Calculated properties

BaRh<sub>2</sub>GaAs (#107) | DFT (r2SCAN) | density of states within about 0.2 eV of the Fermi level: 0.265 states/eV per atom
Mg<sub>4</sub>AuSn (#166), neutral interstitial Au (Au<sub>i</sub>), 24-atom simulation cell | DFT (r2SCAN) | density of states within about 0.4 eV of the Fermi level: 0.339 states/eV per atom
Cd<sub>2</sub>Zn<sub>2</sub>S<sub>3</sub>Se (#160), Au substituting for Cd (Au<sub>Cd</sub>) (site 1 of 4), 1/12 substitution | DFT (r2SCAN) | lattice constant a: 3.979 Å | lattice constant c: 80.30 Å | mean distance from the doped site to its 4 nearest neighbours: 2.482 Å | change in volume per atom: -0.904 %
WPt<sub>3</sub>Cu<sub>2</sub> (110) surface (#123), 3.9 Å thin film | DFT (LDA) | work function: 5.21 eV
Au<sub>2</sub>SnBi (100) surface (#59), 8.8 Å thin film | r2SCAN+SOC (remark: doubtful: it includes the strain energy of another functional's geometry) | surface energy: 0.62 J/m²
Mg4IrPtSn2 (P-6m2) | DFT-PBEsol | density of states within about 0.4 eV of the Fermi level: 0.218 states/eV per atom
Co<sub>3</sub>Al (11-20) surface (#187), 6.4 Å thin film | WC | net magnetic moment: 1.09 μB per atom
La<sub>2</sub>AgSn<sub>2</sub> (#127) | DFT-PBEsol | lowest optical phonon at the zone centre (negative if imaginary): 33.47 cm⁻¹
Rb2IrO2F4 (C2/m), Se substituting for O, 1 in 8 | hybrid DFT (HSE06) (remark: doubtful: it includes the strain energy of another functional's geometry) | substitution energy: 1.93 eV
Pd<sub>7</sub>Ag<sub>2</sub> (10-11) surface (#162), 10.6 Å thin film | hybrid DFT (HSE06) | work function: 4.74 eV
NaFeH3 (P63/mmc) | PET-OMat-S (machine-learned potential) | formation energy: -0.09 eV per atom
Ti<sub>4</sub>P<sub>3</sub> (#220), neutral interstitial P (P<sub>i</sub>), 28-atom supercell, P-rich conditions | DFT-PBEsol | formation energy: 3.87 eV
CsKNa<sub>2</sub>Te<sub>2</sub> (#164) | DFT-PBEsol (remark: without LO-TO splitting) | highest zone-center phonon frequency: 171 cm⁻¹
Ta<sub>2</sub>Mo (#139) | hybrid DFT (HSE06) | theoretical band gap: 0.00 eV
LaCoNi (P-6m2), neutral Co interstitial, 24-atom cell | DFT-PBEsol | largest shift of a host atom: 0.363 Å
SrB<sub>6</sub> (strontium hexaboride) (#221), (110) slab, 14.8 Å thin film | DFT (r2SCAN) | work function: 4.88 eV [lab value: SrB6 (Pm-3m): work function = 2.67 eV (thermionic emitter)]
ScO (scandium monoxide) (#166), (11-20) slab, 4.9 Å thin film | WC | work function: 2.22 eV
CoPt (#2) | DFT-PBEsol | volume: 12.9 Å³ per atom [lab value: CoPt (P4/mmm): volume = 13.34 Å³/atom (diffraction)]
Sc<sub>4</sub>C<sub>2</sub>F (#166) | DFT-PBEsol (remark: without LO-TO splitting) | highest zone-center phonon frequency: 536 cm⁻¹
Co<sub>3</sub>CuAl<sub>4</sub> (#123) | DFT (LDA) | density of states within about 0.4 eV of the Fermi level: 0.426 states/eV per atom
alpha-uranium trioxide (10-10) surface (#164), 19.5 Å thin film | DFT (r2SCAN) (remark: doubtful) | theoretical band gap: 1.96 eV [lab value: UO3 (P-3m1): band gap = 2.26 eV (film, UV-vis spectroscopy)]
In<sub>3</sub>AlN<sub>2</sub>As<sub>2</sub> (010) surface (#8), 7.3 Å thin film | DFT (r2SCAN) | electron affinity: 4.51 eV
MnRh<sub>2</sub>Al (#225), Cr substituting for Mn (Cr<sub>Mn</sub>), 1/8 substitution | DFT-PBEsol | lattice constant a: 5.960 Å | mean distance from the doped site to its 8 nearest neighbours: 2.563 Å | change in volume per atom: 0.102 %
MgPb<sub>2</sub>Se<sub>3</sub> (10-10) surface (#164), 10.8 Å thin film | SevenNet-l3i5 (machine-learned potential) | surface energy: 0.34 J/m²
CsSrF3 (P4/mbm), neutral F vacancy (4-fold site), 40-atom cell, from the pure elements | DFT-PBEsol | formation energy: 6.23 eV
NbCo (P63/mmc), (10-10) surface, 12.9 Å film | hybrid DFT (HSE06) | theoretical band gap: 0.00 eV
Zr<sub>3</sub>O (#182), Cl substituting for O (Cl<sub>O</sub>), 1/6 substitution | hybrid DFT (HSE06) | substitution energy: 4.35 eV
TaNi<sub>4</sub>Al<sub>5</sub> (110) surface (#123), 8.0 Å thin film | HSE12s (remark: doubtful) | density of states within about 0.2 eV of the Fermi level: 0.424 states/eV per atom
CaSn<sub>2</sub>Bi<sub>2</sub> (10-11) surface (#166), 11.6 Å thin film | DFT-PBEsol | work function: 4.26 eV
MnGaSn, (001) slab, ~12 Å thick, outermost Sn replaced by In | hybrid DFT (HSE06) | theoretical band gap: 0.00 eV
Mg4Cd6SeS3Te6 (C2) | SevenNet-0 (machine-learned potential) | shear modulus (Hill average): 12.17 GPa | Young's modulus (Hill average): 33.12 GPa | highest zone-centre vibration of the computed cell: 279.2 cm⁻¹ | energy of mixing from Mg2Cd3Se2Te3 and Mg2Cd3S2Te3 in the I-4m2 structure: -0.381 meV/atom | Poisson's ratio (Hill average): 0.361 | longitudinal speed of sound in a polycrystal: 3.527 km/s
Ta<sub>2</sub>Sn<sub>3</sub>S<sub>7</sub>Se<sub>3</sub> (#8) | OFR2 (remark: doubtful: the gap is so narrow that the bands may be crossed or inverted) | theoretical band gap: 0.12 eV